Calculated properties

With revPBE+D3, Reuss's bound, as under hydrostatic pressure, we obtain for monoclinic ZrO2 in No. 14 a bulk modulus of 131 GPa. When it is measured, the bulk modulus is 187 GPa (single crystal, average of single-crystal elastic constants from Brillouin scattering).
With PBEsol with its own U and V, we obtain for B20 OsSi (at the r²SCAN equilibrium geometry) (remark: with U alone) a calculated band gap Eg of 0.68 eV. When it is measured, the band gap is 0.34 eV (cubic).
With BLYP, we obtain for 2H-WSe2 (remark: it relaxed far from the starting structure) a volume per atom of 43.2 Å³ per atom. When WSe2 (P63/mmc) is measured, the volume is 20.26 Å³/atom (diffraction).
With RPBE, we obtain for alpha-MgH2 in No. 136 an E_f of -0.12 eV/atom. As measured, it has a formation enthalpy of -76.1 kJ/mol (298 K).
Calculations on Ga2CoO4 in No. 74 with r²SCAN+rVV10 (remark: in its own antiferromagnetic order) yield a net spin moment of 0.00 μ_B/atom.
With DFT (LDA), we obtain for MnFe2Si in No. 225 (remark: in its own antiferromagnetic order) a net spin moment of 0.00 μ_B/atom. Experimentally, MnFe2Si (Fm-3m) has a saturation moment per atom of 0.583 μB (L2_1).
With r²SCAN0, we obtain for Ti5Ge3 in No. 193 a volume per atom of 15.8 Å³ per atom. In the lab, it shows a volume of 16.06 Å³/atom (diffraction).
Calculations on Rb3Ti3O20P5 in No. 29 (at the r²SCAN equilibrium geometry) with r²SCANh yield a calculated smallest valence-to-conduction band separation at the same k-point of 4.02 eV. Experimentally, it has a band gap of 3.54 eV (orthorhombic, UV-Vis diffuse reflectance).
With HSE06+D3, we obtain for RhAs3 in No. 204 a bulk modulus of 149 GPa. Experimentally, it has a bulk modulus of 130 GPa (skutterudite).
Calculations on mullite-type Mn2BiO5 with r²SCANh yield a bulk modulus of 150 GPa. Experiment gives it a bulk modulus of 138 GPa (synchrotron powder XRD in diamond anvil cell).
Calculations on perovskite MnGdO3 with B3LYP yield an E_f of -2.96 eV/atom.
With r²SCAN with independent particles and HSE06's gap, where absorption reaches 1 per μm, we obtain for niningerite (MgS) (at the r²SCAN equilibrium geometry) (remark: by direct transitions alone, 1.05 eV above the indirect gap) a calculated optical gap E_opt of 4.85 eV.
With optB88-vdW, we obtain for In2BaO4 in No. 14 a cell length a of 10.477 Å, a lattice constant b of 5.892 Å, a lattice constant c of 14.566 Å and a β of 109.86 deg.
Calculations on Sn2Rh in No. 140 with DFT-r2SCAN yield a volume per atom of 19.7 Å³ per atom. In the lab, it shows a volume of 19.25 Å³/atom (diffraction).
With revPBE+D3, we obtain for B2 TiOs in Pm-3m an E_f of -0.74 eV/atom.
Calculations on δ-YH2 in Fm-3m with DFT-r2SCAN yield a cohesive energy of 3.73 eV/atom.
With DFT-HSE06, we obtain for Ca5B3O9F in No. 8 a volume per atom of 12.7 Å³ per atom. Measurements on it find a volume of 12.59 Å³/atom (diffraction).
Calculations on La3LuSe6 in Pnnm with revPBE+D3 yield a volume per atom of 26.1 Å³ per atom. Measurements on it find a volume of 26.68 Å³/atom (193 K, diffraction).
Calculations on TiS3 in No. 11 with HSEsol yield a cell length a of 4.920 Å, a lattice constant b of 3.366 Å, a lattice constant c of 8.913 Å and a β of 97.38 deg. As measured, TiS3 (P21/m) has a = 4.968, b = 3.401, c = 8.81 Å (295 K, powder X-ray diffraction, on the paper's own axes).
With B3LYP, we obtain for ZnMoO4 in P-1 a clamped-ion dielectric permittivity ε(∞) of 3.21.
With rVV10, we obtain for Ta4AlC3 in P63/mmc a volume per atom of 13.1 Å³ per atom. In the lab, it shows a volume of 12.64 Å³/atom (293 K, diffraction).
With PBE+U, we obtain for Eu3Fe5O12 in Ia-3d a volume per atom of 12.6 Å³ per atom. As measured, it has a volume of 12.20 Å³/atom (diffraction).
With HSEsol, we obtain for zinc-blende BeS in F-43m an E_f of -1.23 eV/atom. Measurements on it find a formation enthalpy of -234 kJ/mol (298 K).
With PBE+U, we obtain for inverse spinel Fe2MgO4 in No. 74 a Fe spin moment of 3.84 Bohr magnetons. In experiments on Fe2MgO4 (spinel, Fd-3m), the ordered moment is 2.48 μB (for Fe, Fe3+ on octahedral B site, 14 mol% Mg on A sites, neutron diffraction).